DFT results

Y₄Se₃SCl₄ (Fmm2), shear strain of +1.5% between the [100] and [001] directions
functional: vdW-DF
theoretical VBM–CBM gap: 2.51 eV

AuNiSn (P4/nmm)
functional: HSE06
theoretical VBM–CBM gap: 0.00 eV

YAgSe2 (C2/m), +1% biaxial strain in the (010) plane
functional: r²SCAN
theoretical VBM–CBM gap: 2.12 eV

Ca₂GaSn (Amm2)
functional: HSE06
theoretical VBM–CBM gap: 0.00 eV

MgHg₄STe₄ (I4̄m2), 4.5 GPa
functional: HSE06
theoretical VBM–CBM gap: 0.73 eV

Ba₂Pd₃Ga (Pmm2)
functional: PBEsol
theoretical VBM–CBM gap: 0.00 eV

VPdGe (P6̄2m)
functional: HISS
remark: not the ground state
theoretical VBM–CBM gap: 0.00 eV

stannite Cu₂CdSiTe₄, (110) biaxial strain, ε = +3%
functional: evGW@r2SCAN
theoretical VBM–CBM gap: 0.57 eV

CaTiO₃ (R3̄)
functional: HSE06
theoretical VBM–CBM gap: 5.45 eV
expt.: CaTiO3 (Pnma): band gap = 3.3 eV (powder, diffuse reflectance)

BaSrCuAg (F4̄3m)
functional: HISS
theoretical VBM–CBM gap: 0.00 eV

SrAuZn₃ (I4mm)
functional: vdW-DF2
theoretical VBM–CBM gap: 0.00 eV

TiZn₂Si (P4/mmm), (001) biaxial strain, ε = +1%
functional: rSCAN
theoretical VBM–CBM gap: 0.00 eV

Ga3AlPSb3 (Pmm2)
functional: mTASK
theoretical VBM–CBM gap: 0.87 eV

beta-GaSe (P6₃/mmc), (101̄0) biaxial strain, ε = +2%
functional: DD-RSH-CAM
theoretical VBM–CBM gap: 2.33 eV
expt.: unstrained GaSe (P63/mmc): band gap = 2.0 eV

YCu₄Ag (F4̄3m)
functional: optB86b-vdW
theoretical VBM–CBM gap: 0.00 eV

Ti₂VSi₃ (Amm2), 4 GPa
functional: HISS
theoretical VBM–CBM gap: 0.00 eV